Simulation summary

Q: What does DFT-r2SCAN give for trigonal Nb4W2Mo3 in No. 164 ((0001) in-plane biaxial strain of +1%, no out-of-plane cell relaxation)?
A: The theoretical energy band gap is 0.00 eV.

In the lab, unstrained ZnS (phase not stated) shows a band gap of 3.6 eV (300 K).
Task: estimate the DFT-r2SCAN result for ZnS in P3m1 (+1% biaxial strain in the (10-10) plane).
Answer: theoretical energy band gap 2.61 eV

Task: estimate the DFT-r2SCAN result for tetragonal Pb2Mg2SSe3 in No. 99 (at 4.5 GPa).
Answer: theoretical energy band gap 1.23 eV

Q: What does DFT-HSE06 give for cubic CrAg3S4 in No. 215?
A: The theoretical energy band gap is 0.00 eV.

As measured, unstrained AgInSe2 (I-42d) has a band gap of 1.18 eV.
Q: What does PBE0 give for chalcopyrite AISe in No. 122 (under biaxial strain of -0.5% in the (110) plane)?
A: The theoretical energy band gap is 1.57 eV.

Q: What does v2-sregTM give for tetragonal Ta7CrAu4 in No. 107?
A: The theoretical energy band gap is 0.00 eV.

Q: What does vdW-DF-cx give for orthorhombic Pt3Rh2Al in No. 65?
A: The theoretical energy band gap is 0.00 eV.

In experiments on unstrained SrCuSF (P4/nmm), the band gap is 3.1 eV.
Q: What does M08-SO give for tetragonal SrCuSF in No. 129 (uniaxially strained by -1.2% along [001])?
A: The theoretical energy band gap is 5.40 eV.

Task: estimate the CAM-B3LYP result for CuBSi4N4 in P-43m.
Answer: theoretical energy band gap 3.29 eV

Q: What does WC give for cubic trisilver phosphate (uniaxially strained by +1.6% along [001]) (remark: doubtful: the gap is so narrow that the bands may be crossed or inverted)?
A: The theoretical energy band gap is 0.10 eV.

Q: What does HISS give for tetragonal Mn2SnGe in No. 107 (under biaxial strain of +1% in the (001) plane)?
A: The theoretical energy band gap is 0.00 eV.

In experiments on unstrained SiO2 (phase not stated), the band gap is 9.0 eV (300 K).
Q: What does M05-2X give for high quartz (silicon(IV) oxide) (uniaxial [0001] strain of +2.4%, laterally clamped)?
A: The theoretical energy band gap is 10.60 eV.

Q: What does DFT-HSE06 give for rhombohedral Na2ScInCl6 in No. 146 (R3 atomic arrangement with 38% mixed pairs)?
A: The theoretical energy band gap is 3.65 eV.

Q: What does TM give for tetragonal VNi in No. 123 (uniaxially strained by +0.5% along [001])?
A: The theoretical energy band gap is 0.00 eV.

Task: estimate the DFT (LDA) result for rhombohedral AlInS3 in No. 160.
Answer: theoretical energy band gap 1.53 eV

Q: What does DFT-PBEsol give for HfZrSi2O8 in Cm?
A: The theoretical energy band gap is 4.47 eV.

Q: What does DFT (LDA) give for Mg2YAsO6 in R3?
A: The theoretical energy band gap is 3.81 eV.

Task: estimate the evGW0@r2SCAN result for monoclinic Rb2TeBr2Cl2I2 in No. 12 (uniaxially strained by -3% along [010]).
Answer: theoretical energy band gap 3.52 eV

Q: What does PBEsol+D3(BJ) give for rhombohedral In3GaTe2Se2 in No. 160 (under biaxial strain of -2.4% in the (0001) plane)?
A: The theoretical energy band gap is 0.15 eV.

Task: estimate the DFT-r2SCAN result for V4Pd5Pt3 in C2 (+3% biaxial strain in the (001) plane).
Answer: theoretical energy band gap 0.00 eV

Task: estimate the DFT-HSE06 result for hexagonal CaLiP in No. 194.
Answer: theoretical energy band gap 1.81 eV

Q: What does TM give for SiGe3 in I-42d?
A: The theoretical energy band gap is 0.52 eV.

Q: What does DFT-HSE06 give for Ca5Bi2O2 in P4/mmm (+1.2% biaxial strain in the (001) plane)?
A: The theoretical energy band gap is 1.50 eV.

Q: What does DFT-PBEsol give for monoclinic SbGa3Se4Te2 in No. 8 (uniaxial [100] strain of +1.6%, laterally clamped)?
A: The theoretical energy band gap is 0.52 eV.